Q: What does PET-OMat-S (machine-learned potential) give for rhombohedral Co1 Ni2 Pt1 in #166?
A: The elastic stiffness coefficient c44 is 78.09 GPa, the Poisson's ratio (Voigt–Reuss–Hill average) is 0.300, the polycrystalline longitudinal sound velocity is 5.223 km/s, the transverse sound velocity vt of the polycrystalline aggregate is 2.791 km/s and the ΘD (elastic) is 401.9 K.

Q: What does GGA-PBEsol give for cubic Ru in #225?
A: The elastic stiffness coefficient c44 is 276.0 GPa, the Poisson's ratio (Voigt–Reuss–Hill average) is 0.248, the polycrystalline longitudinal sound velocity is 7.031 km/s, the transverse sound velocity vt of the polycrystalline aggregate is 4.072 km/s and the ΘD (elastic) is 567.2 K.
When Ru (P63/mmc) is measured, the longitudinal speed of sound is 6530 m/s. When Ru (hcp, P63/mmc) is measured, the Poisson's ratio is 0.25 and the transverse speed of sound is 3740 m/s. When Ru (hexagonal, P63/mmc) is measured, the Debye temperature is 600 K.

Q: What does PET-OMat-S (machine-learned potential) give for rhombohedral Al1 C1 Si1 V1 in #160?
A: The elastic stiffness coefficient c44 is 87.65 GPa, the Poisson's ratio (Voigt–Reuss–Hill average) is 0.263, the polycrystalline longitudinal sound velocity is 8.047 km/s, the transverse sound velocity vt of the polycrystalline aggregate is 4.560 km/s and the ΘD (elastic) is 660.2 K.

Task: estimate the MACE-MPA-0 (machine-learned potential) result for tetragonal Mn6 Ni1 Pt1 in #123.
Answer: elastic stiffness coefficient c44 131.6 GPa, Poisson's ratio (Voigt–Reuss–Hill average) 0.198, polycrystalline longitudinal sound velocity 4.919 km/s, transverse sound velocity vt of the polycrystalline aggregate 3.019 km/s and ΘD (elastic) 427.3 K

Q: What does r²SCAN give for rock salt YS?
A: The elastic stiffness coefficient c44 is 27.45 GPa, the Poisson's ratio (Voigt–Reuss–Hill average) is 0.287, the polycrystalline longitudinal sound velocity is 5.911 km/s, the transverse sound velocity vt of the polycrystalline aggregate is 3.229 km/s and the ΘD (elastic) is 388.0 K.
Experiment gives it a C44 of 30 GPa, a Poisson's ratio of 0.284 (single crystal, isotropic average of ultrasonic single-crystal elastic constants), a longitudinal speed of sound of 5.794 km/s (single crystal, isotropic average of ultrasonic single-crystal elastic constants), a transverse speed of sound of 3.18 km/s (from the elastic constants, on a single crystal) and a Debye temperature of 387 K (NaCl structure, from elastic constants).

Task: estimate the MACE-MPA-0 (machine-learned potential) result for tetragonal Ba1 Bi1 Fe2 P1 in #107.
Answer: elastic stiffness coefficient c44 37.04 GPa

Q: What does PET-MAD-S 1.6 (machine-learned potential) give for trigonal ordered Sn0.25Si1.25Ge0.5C in #156?
A: The elastic stiffness coefficient c44 is 68.92 GPa.

Task: estimate the MACE-MPA-0 (machine-learned potential) result for Ge2SnTiO6 in R3m.
Answer: elastic stiffness coefficient c44 15.16 GPa, Poisson's ratio (Voigt–Reuss–Hill average) 0.372, polycrystalline longitudinal sound velocity 4.760 km/s, transverse sound velocity vt of the polycrystalline aggregate 2.150 km/s and ΘD (elastic) 303.6 K